First-principles data

intermetallic Ru2CoPt4Cu (P4/mmm, tetragonal), ε_biax = -0.5% in the (001) plane by rVV10 -> electronic DOS in a window of about ±0.2 eV centered on the Fermi energy 1.125 states/eV per atom, near-EF spin polarization -15.26 %, maximum local spin moment 1.957 μB, magneto-crystalline anisotropy energy per atom (positive values indicate an easy axis) -0.190 meV per atom, uniaxial magnetocrystalline anisotropy constant Ku (positive for easy axis) -2.078 MJ/m³, orbital moment of the most magnetic element 0.064 μB
intermetallic Nb5Cd (Cmmm, orthorhombic) by optB88-vdW -> electronic DOS in a window of about ±0.2 eV centered on the Fermi energy 0.945 states/eV per atom
intermetallic TaMnAu6 (C2/m, monoclinic) by HSEsol -> electronic DOS in a window of about ±0.2 eV centered on the Fermi energy 0.300 states/eV per atom, near-EF spin polarization -11.55 %, maximum local spin moment 4.564 μB
intermetallic UFeSn (P-62m, hexagonal) by mBEEF (remark: doubtful) -> electronic DOS in a window of about ±0.2 eV centered on the Fermi energy 1.442 states/eV per atom, near-EF spin polarization 85.23 %, maximum local spin moment 2.445 μB
D022 ZrAl3 (I4/mmm, tetragonal) by LDA (VWN) -> electronic DOS in a window of about ±0.2 eV centered on the Fermi energy 0.351 states/eV per atom, average electron speed at the Fermi level 5.830 10⁵ m/s
Ni3S (nickel sulfide) (C2/m, monoclinic), +5.4% shear deformation between [010] and [100] by SCAN+rVV10 -> electronic DOS in a window of about ±0.2 eV centered on the Fermi energy 0.918 states/eV per atom
Y2Ni3ZnGe4 (yttrium nickel zinc germanide) (P-4m2, tetragonal), at p = 16 GPa by PBEsol -> electronic DOS in a window of about ±0.2 eV centered on the Fermi energy 0.316 states/eV per atom
Ni, uniaxial strain ε = -1.5% along [111] by r2SCAN+SOC -> electronic DOS in a window of about ±0.2 eV centered on the Fermi energy 1.283 states/eV per atom, maximum local spin moment 0.731 μB, largest absolute orbital contribution to an atom's magnetic moment 0.048 μB; vs observed: unstrained Ni (Fm-3m): ordered moment = 0.6 μB (for Ni, reduced to saturation at 0 K)
Sr2Pt3LiSb4 (strontium platinum lithium antimonide) (P-4m2, tetragonal) by r²SCAN -> electronic DOS in a window of about ±0.2 eV centered on the Fermi energy 0.350 states/eV per atom
intermetallic Mo3Co3Pt2 (Pmm2, orthorhombic) by HSE06 -> electronic DOS in a window of about ±0.2 eV centered on the Fermi energy 0.499 states/eV per atom, near-EF spin polarization 1.49 %, maximum local spin moment 2.317 μB
intermetallic PtFeNi4 (Pmmm, orthorhombic) by r²SCAN -> electronic DOS in a window of about ±0.2 eV centered on the Fermi energy 0.762 states/eV per atom, near-EF spin polarization -59.32 %, maximum local spin moment 3.068 μB
Sr2Zn4GeSi3 (P-4m2), +2% biaxial strain in the (001) plane by PBEsol+D3 -> electronic DOS in a window of about ±0.2 eV centered on the Fermi energy 0.253 states/eV per atom